Simulation summary

Task: estimate the PET-OMat-S (machine-learned potential) result for LaYB8C4 [I4/mmm] (remark: without LO-TO splitting).
Answer: highest optical phonon frequency at Γ 1360 cm^-1

Q: What does PET-MAD-S 1.6+D3(BJ) (machine-learned potential) give for Sr2SeCl2 [Ibam] (remark: without LO-TO splitting)?
A: The highest optical phonon frequency at Γ is 218 cm^-1.

Q: What does DFT-PBEsol give for orthorhombic GeSi2 [Imma] (under 4.5 GPa) (remark: without LO-TO splitting)?
A: The highest optical phonon frequency at Γ is 522 cm^-1.

Task: estimate the DFT-PBE result for hcp metallic silver (ε_biax = -1.5% in the (0001) plane) (remark: without LO-TO splitting).
Answer: highest optical phonon frequency at Γ 156 cm^-1

Q: What does DFT-PBEsol give for cubic NaCsGeF6 [F-43m] (remark: without LO-TO splitting)?
A: The highest optical phonon frequency at Γ is 574 cm^-1.

Task: estimate the DFT-PBE result for rutile hafnium(IV) oxide [P42/mnm] (ε_biax = -1.5% in the (001) plane) (remark: without LO-TO splitting).
Answer: highest optical phonon frequency at Γ 798 cm^-1
Measurements on unstrained HfO2 (P21/c) find a highest zone-centre phonon of 773 cm⁻¹ (Raman scattering).

Task: estimate the PET-OMat-S (machine-learned potential) result for TiTaSiGe [Pmm2] (remark: without LO-TO splitting).
Answer: highest optical phonon frequency at Γ 399 cm^-1

Q: What does EAM (force field) give for CsCl-type iron monoaluminide (under uniaxial strain of -2% in the [001] direction) (remark: without LO-TO splitting)?
A: The highest optical phonon frequency at Γ is 270 cm^-1.